{"compound": "LaYAl2O6", "space_group": "P4/mmm", "system": "at 4.5 GPa", "method": "r2SCAN", "calculated Eg [eV]": 3.7}
{"compound": "B4Al4NP7", "space_group": "Cm", "method": "PBE", "remark": "doubtful: the result may have an error that comes from the set-up or the analysis", "mean first-shell distance ⟨R⟩ for the B site [Å]": 1.993}
{"compound": "Ti2N2Se", "space_group": "Cmc21", "method": "PBE", "remark": "doubtful: it includes the strain energy of another functional's geometry", "enthalpy of formation [eV per atom]": -1.2}
{"compound": "NiSb2", "space_group": "Pnnm", "system": "+2.4% biaxial strain in the (001) plane", "method": "PBEsol", "mean density of states in a window of roughly ±0.2 eV centred on EF [states/eV per atom]": 0.488}
{"compound": "Zn8S7Se", "space_group": "P3m1", "system": "-1.5% biaxial strain parallel to (0001)", "method": "Stillinger-Weber (force field)", "mean atomic volume [Å3/atom]": 20}
{"compound": "BiRu2AsO6", "space_group": "R3", "system": "P = 3 GPa", "method": "MACE-MPA-0 (machine-learned potential)", "mean atomic volume [Å3/atom]": 12}
{"compound": "GdH3O3", "space_group": "P63/m", "method": "r2SCAN", "net magnetic moment μ [μ_B/atom]": 1.0, "measured": "saturation moment per atom 0.9986 μB (powder, in a saturating field, 2 K, SQUID magnetisation)"}
{"compound": "Cd4SeSTe2", "space_group": "P2/m", "method": "MACE-MPA-0 (machine-learned potential)", "Hill shear modulus [GPa]": 19.24, "polycrystalline Young's modulus (Hill) [GPa]": 50.86, "Hill-averaged Poisson ratio": 0.322, "longitudinal wave velocity of the polycrystalline aggregate [km/s]": 3.325, "transverse elastic wave velocity in the polycrystal [km/s]": 1.703, "ΘD (elastic) [K]": 192.9}
{"compound": "Zn3InGaO6", "space_group": "R3m", "method": "LDA", "enthalpy of formation [eV per atom]": -2.0}
{"compound": "TaNbO5", "space_group": "Pmn21", "system": "-1.5% biaxial strain in the (001) plane", "method": "LDA", "lattice constant a [Å]": 3.754, "cell length b [Å]": 3.810, "c-axis lattice parameter [Å]": 13.07, "calculated density [g/cm³]": 6.287, "average nearest-neighbor distance ⟨dNN⟩ [Å]": 1.895, "shortest bond length from Nb to its first coordination sphere [Å]": 1.852}
{"compound": "Sr2SnTiO6", "space_group": "Fm-3m", "method": "r2SCAN", "calculated Eg [eV]": 3.6}
{"compound": "PrOCl", "space_group": "P4/nmm", "system": "-3% biaxial strain parallel to (001)", "method": "SevenNet-0 (machine-learned potential)", "elastic strain energy [meV atom⁻¹]": 13.10, "mean in-plane stress σ∥ (positive = tensile) [GPa]": -3.661}
{"compound": "Mo", "space_group": "Im-3m", "method": "PBE", "bulk elastic modulus [GPa]": 257, "measured": "bulk modulus 273 GPa (bcc, 298 K)"}
{"compound": "Bi2Te3", "space_group": "R-3m", "system": "-0.8% biaxial strain in the (0001) plane", "method": "HSE06@PBE", "calculated Eg [eV]": 0.6, "measured": "unstrained Bi2Te3 (rhombohedral tetradymite, R-3m): band gap 0.17 eV"}
{"compound": "Pt", "method": "r2SCAN", "mean density of states in a window of roughly ±0.2 eV centred on EF [states/eV per atom]": 1.754, "mean magnitude of the group velocity on the Fermi surface [10⁵ m/s]": 4.270, "Hill shear modulus [GPa]": 53.22, "polycrystalline Young's modulus (Hill) [GPa]": 149.9, "single-crystal elastic constant C11 [GPa]": 331.4, "single-crystal elastic constant C12 [GPa]": 243.4, "measured": "shear modulus 64.1 GPa, Young's modulus 168 GPa (293 K), C11 346.7 GPa (fcc, 298 K), C12 251 GPa (cubic, single crystal, 298 K)"}
{"compound": "InBAl2N4", "space_group": "Pm", "method": "PBE", "enthalpy of formation [eV per atom]": -0.7}